Simulation summary

r²SCAN+D3(BJ) run on TaW₃S₈ [Pmm2, no. 25], +2% (010) biaxial strain, out-of-plane dimension fixed finished: mean NN distance = 2.427 Å, shortest W–neighbor distance in the first coordination shell = 2.418 Å, first-shell W bond distance (max.) = 2.430 Å
PBEsol run on HfZrN₂ [R3̄m, no. 166], -1.5% (0001) biaxial strain finished: lattice parameter a = 3.144 Å, unit cell dimension c = 15.95 Å, ρ_calc = 10.87 g cm⁻³, mean NN distance = 2.233 Å, shortest N–neighbor distance in the first coordination shell = 2.216 Å, first-shell N bond distance (max.) = 2.285 Å
HSE06 run on FeTe [P6₃/mmc, no. 194] (remark: not the ground state) finished: largest local magnetic moment (spin contribution) = 3.329 μ_B; vs expt.: FeTe (P4/nmm): ordered moment 2.3 μB (for Fe, approximate)
rVV10 run on beta-Ti3Au [Pm-3n] (remark: doubtful: the average over energy may be far from the value at the Fermi level itself, and can even change the other way) finished: density of states within about 0.2 eV of the Fermi energy = 1.055 states/eV per atom
r2SCAN run on In2SbAs [P-4m2] finished: second-order elastic constant C44 = 31.92 GPa, polycrystalline Poisson's ratio ν (Hill average) = 0.287, H_V (empirical estimate) = 3.713 GPa, polycrystalline longitudinal elastic wave velocity v_l = 3.849 km/s, isotropic aggregate V_S = 2.102 km/s, θ_D from the mean sound velocity = 220.3 K
MACE-MPA-0 (machine-learned potential) run on Au3TaS2Te2 [Cmm2], -2.4% biaxial strain in the (010) plane finished: energy difference ΔE with respect to the unstrained lattice = 4.232 meV atom⁻¹, avg. in-plane stress (+ = tension) = -1.077 GPa
PBE run on Na₂ZnSiO₄ [Pc, no. 7], +2.4% (001) biaxial strain (remark: doubtful) finished: orientationally averaged effective hole mass (harmonic average) = 5.040 m0
GFN1-xTB (tight binding) run on MoRu9 [P-6m2] finished: V/N = 14.5 Å3/atom
PBEsol run on Ta₄WVC₆ [P3m1, no. 156], -3.6% (0001) biaxial strain finished: density of states within about 0.4 eV of the Fermi energy = 0.369 states/eV per atom
PBE+D3(BJ) run on In4Te2SeS [P3m1], +2.25% shear strain between [0001] and [1-100] finished: calculated minimum direct band gap = 0.200 eV
PBEsol run on Ti₃Nb₃Al₂C₄ [P3m1, no. 156] finished: density of states within about 0.4 eV of the Fermi energy = 0.328 states/eV per atom
PET-OMAD-S (machine-learned potential) run on ZnCl₂ [Pnnm, no. 58] finished: V/N = 20.3 Å3/atom; vs expt.: ZnCl2 (P21/c): volume 25.10 Å³/atom (diffraction)
PBEsol run on Hf₂TiC₃ [P2/m, no. 10], -3.6% (001) biaxial strain, out-of-plane dimension fixed finished: mean NN distance = 2.184 Å, shortest C–neighbor distance in the first coordination shell = 2.164 Å, first-shell C bond distance (max.) = 2.254 Å
PBEsol run on PdNi₂ [I4/mmm, no. 139] finished: total magnetic moment per atom = 0.55 Bohr magnetons per atom
PW91 run on γ-Nb₄N₃, +1% (001) biaxial strain finished: density of states within about 0.2 eV of the Fermi energy = 0.411 states/eV per atom
PBEsol run on Zr₃HfO₈ [R3̄m, no. 166] finished: average electron effective mass = 0.81 m0
PBEsol run on BaPbW₂O₈ [I4̄, no. 82] finished: average electron effective mass = 1.14 m0
EAM (force field) run on FeCoNi [Amm2], +3% biaxial strain in the (001) plane (remark: doubtful) finished: energy difference ΔE with respect to the unstrained lattice = 10.72 meV atom⁻¹, avg. in-plane stress (+ = tension) = 1.528 GPa
PBEsol run on GaSc₃N₄ [Imma, no. 74] (remark: doubtful: it includes the strain energy of another functional's geometry) finished: energy per atom referenced to the P4/mmm atomic arrangement = 0.818 meV atom⁻¹
PBEsol run on zinc-blende BP [F4̄3m, no. 216], -4.5% (111) biaxial strain finished: calculated energy gap = 0.52 eV; vs expt.: unstrained BP (zinc blende, F-43m): band gap 2.0 eV
r²SCAN+rVV10 run on NiO2 [Cmcm] finished: density of states within about 0.2 eV of the Fermi energy = 0.496 states/eV per atom
MACE-MPA-0+D3(BJ) (machine-learned potential) run on InGaAl₂Se₆ [R3, no. 146] finished: ΔH_f = -0.63 eV/atom
PBE+D3 run on Si₃CO₈ [C2, no. 5], +0.75% (001) biaxial strain finished: orientationally averaged effective hole mass (harmonic average) = 2.173 m0
r2SCAN run on Rb2VNbO6 [Fm-3m] finished: ρ_calc = 5.541 g cm⁻³, mean NN distance = 2.107 Å, lattice parameter a = 7.897 Å, avg. NN distance at the V site (6 neighbors) = 1.923 Å
PBE+D3(BJ) run on Sb2Te3 [R-3m], at 4.5 GPa finished: lattice parameter a = 4.160 Å, unit cell dimension c = 28.96 Å, ρ_calc = 7.190 g cm⁻³, mean NN distance = 2.983 Å; vs expt.: Sb2Te3 (R-3m) at ambient pressure: a = 4.264, c = 30.424 Å; Sb2Te3 (rhombohedral, R-3m) at ambient pressure: density 6.5 g/cm³
r²SCAN+rVV10 run on ReSTe [P6̄m2, no. 187], at p = 8 GPa finished: total magnetic moment per atom = 0.13 Bohr magnetons per atom
PBEsol run on η-AuSn₄ [Ccce, no. 68] finished: V/N = 24.8 Å3/atom; vs expt.: AuSn4 (Aea2): volume 24.84 Å³/atom (diffraction)
PBE run on CoNiSi [F4̄3m, no. 216], in the unit cell of PtNiSi finished: Fermi-level density of states = 2.211 states/eV per atom, mean carrier speed at the Fermi energy = 1.405 10⁵ m/s, spin polarisation near the Fermi level = -75.75 %, largest local magnetic moment (spin contribution) = 1.572 μ_B
PBEsol run on GeTi₃O₈ [P3, no. 143] finished: calculated minimum direct band gap = 3.610 eV
HSE06@PBE run on Ge₂PBr, 2D slab, uniaxially strained by +2.4% along a shortest lattice vector, transverse dimensions unchanged finished: calculated energy gap = 1.42 eV
PBE run on ZrSnSe₄, 2D slab, +1% uniaxial strain along the shortest lattice vector finished: density of states within about 0.2 eV of the Fermi energy = 0.200 states/eV per atom
PBEsol run on Ni₈Ge₃Si [Imm2, no. 44], at p = 12 GPa finished: lattice parameter a = 3.887 Å, b = 9.772 Å, unit cell dimension c = 6.740 Å, ρ_calc = 9.282 g cm⁻³, mean NN distance = 2.300 Å, shortest Ni–neighbor distance in the first coordination shell = 2.216 Å